First-principles data

orthorhombic lanthanum orthoantimonate in Pbcn, (100)-oriented surface, 8.1 Å thick film by GGA-PBEsol => calculated Eg 2.5 eV
rhombohedral MnTiI6 in R3, nanosheet, number of layers: 1 by rev-vdW-DF2 => calculated Eg 0.3 eV
orthorhombic ordered Ga0.5Al0.5N in Pmn2_1, (100)-oriented surface, 9.4 Å thick film by HSE06@PBE => calculated Eg 3.7 eV
monoclinic WSSe in Pm, nanosheet, number of layers: 1 by PBE0@PBE => calculated Eg 3.0 eV; vs measured: WSSe (P3m1): optical gap 1.89 eV (film, 1 layer, 4 K, reflectance contrast and photoluminescence)
rhombohedral GaAlAsSb in R3m, (11-20)-oriented surface, 10.6 Å thick film by HSE06@PBE => calculated Eg 1.1 eV
Zn3STe2 in Cm, (010) surface, 6.3 Å film by HSE06@PBE => calculated Eg 2.4 eV
orthorhombic TiCuAl2 in Pmn2_1 by GGA-PBEsol => calculated Eg 0.0 eV
MgTa2O6 in Pmn21, (110) surface, 8.9 Å film by HSE06@PBE => calculated Eg 4.9 eV; vs measured: bulk MgTa2O6 (P42/mnm): band gap 4.28 eV (absorption edge in optical transmission)
NbMoV8Si6 in I-42m by GGA-PBEsol => calculated Eg 0.0 eV
beta-tin, (110)-oriented surface, 10.3 Å thick film by GGA-PBEsol => calculated Eg 0.0 eV; vs measured: bulk Sn (I41/amd): band gap 0 eV (a metal, no gap)
orthorhombic Cd2HgSTe2 in Imm2 by GGA-PBEsol (remark: doubtful: the gap is so narrow that the bands may be crossed or inverted) => calculated Eg 0.0 eV
Pd2Pt2Br7Cl, nanosheet by HSE => calculated Eg 2.5 eV